DFT results

formula & space group & method & calculated electronic band gap [eV] & measured \\
\hline
monoclinic SbSe2 & C2/m & HSE06 & 1.2 & - \\
orthorhombic NaTlO & Pmmn & r²SCAN+rVV10 & 0.7 & - \\
orthorhombic TaAsPCl13 & Cmc21 & HSE06 & 4.0 & - \\
monoclinic Li2AgBi3Se6 & C2/m & HSE06 & 1.1 & - \\
LiTaO3 & Cmcm & r2SCAN & 3.2 & LiTaO3 (R3c): band gap 4.5 eV (UV absorption edge) \\
monoclinic Y6C2OS3 & C2/m & HSE06 & 0.0 & - \\
monoclinic YScIn2Te4 & P2/m & r²SCAN+rVV10 & 0.0 & - \\
tetragonal Rb2SeBr4 & I4/mmm & HSE06 & 2.8 & - \\